DFT results

Compound & Symmetry & Case & Theory & Result & measured \\
\hline
Na3TiF8 & Cmcm & - & DFT (PBE) & density 2.479 g/cm³; mean distance to the nearest neighbour 2.017 Å; lattice constant a 7.318 Å; lattice constant b 14.13 Å; lattice constant c 6.967 Å; mean distance from the Ti site to its 6 nearest neighbours 1.894 Å & - \\
calcite-type aluminum orthoborate & R$\bar{3}$c & - & DFT (PBEsol) & density 3.576 g/cm³; mean distance to the nearest neighbour 1.492 Å; lattice constant a 4.480 Å; lattice constant c 13.75 Å; mean distance from the Al site to its 6 nearest neighbours 1.929 Å & a = 4.464, c = 13.745 Å (diffraction) \\
Fe$_5$NiTe$_6$ & P$\bar{3}$m1 & - & DFT (PBE) & density 8.192 g/cm³; mean distance to the nearest neighbour 2.609 Å; lattice constant a 4.098 Å; lattice constant c 15.38 Å; mean distance from the Fe site to its 8 nearest neighbours 2.653 Å & - \\
Pt$_2$SSe$_7$V$_2$ & P3m1 & - & PBE+D3(BJ) & density 7.561 g/cm³; mean distance to the nearest neighbour 2.493 Å; lattice constant a 3.601 Å; lattice constant c 21.06 Å; mean distance from the V site to its 6 nearest neighbours 2.505 Å & - \\
MgS$_4$Zn$_3$ & Pm & Pm-ordered, unlike-pair fraction 42% & DFT (PBEsol) & density 3.611 g/cm³; mean distance to the nearest neighbour 2.332 Å & - \\
Ga$_2$Li$_2$Se$_3$Te & P3m1 & - & PBE+D3(BJ) & density 4.674 g/cm³; mean distance to the nearest neighbour 2.516 Å; lattice constant a 3.931 Å; lattice constant c 13.75 Å; mean distance from the Li site to its 4 nearest neighbours 2.547 Å & - \\
zinc-blende aluminum nitride & - & +0.8% (110) biaxial strain & DFT (PBE) & density 3.155 g/cm³; mean distance to the nearest neighbour 1.910 Å; shortest distance from N to its first shell of neighbours 1.910 Å; longest distance from N to its first shell of neighbours 1.917 Å; strain normal to the (110) plane -0.360 % & unstrained AlN (point group 6mm, P63mc): density 3.26 g/cm³ \\
Bi$_2$LiNaO$_6$ & R3 & - & DFT (PBE) & density 6.185 g/cm³; mean distance to the nearest neighbour 2.115 Å; lattice constant a 5.610 Å; lattice constant c 16.07 Å; mean distance from the Bi site to its first shell of neighbours 2.135 Å & - \\